1. 3C-SiC (F-43m): GW (G₀W₀@PBE) calculated electronic band gap 2.22 eV; vs observed: band gap 2.42 eV (cubic)
2. cubic LaAl2 (Fd-3m), in the CaAl2 lattice: optB88-vdW calculated electronic band gap 0.00 eV; vs observed: unstrained LaAl2 (Fd-3m): band gap 0 eV (a metal, no gap)
3. rock-salt SrSe: GW (G₀W₀@PBE) calculated electronic band gap 3.48 eV; vs observed: band gap 3.81 eV (NaCl type, single crystal, 2 K, indirect, X conduction band to Gamma valence band)
4. monoclinic ordered CdSe0.5S0.5 (Cm): vdW-DF-cx calculated electronic band gap 0.95 eV
5. hexagonal LaScO3 (P-6m2), P = 6 GPa: B3LYP calculated electronic band gap 3.29 eV; vs observed: LaScO3 (Pnma) at ambient pressure: band gap 6.0 eV (onset of optical conductivity)
6. tetragonal YGaN2 (P-4m2), P = 7.5 GPa: HSE06 calculated electronic band gap 1.60 eV
7. cubic BaF2: HSE06@PBE calculated electronic band gap 8.96 eV; vs observed: band gap 10.5 eV
8. tetragonal NaZnAs (P4/nmm), in the NaFeAs lattice: LDA (VWN) calculated electronic band gap 0.68 eV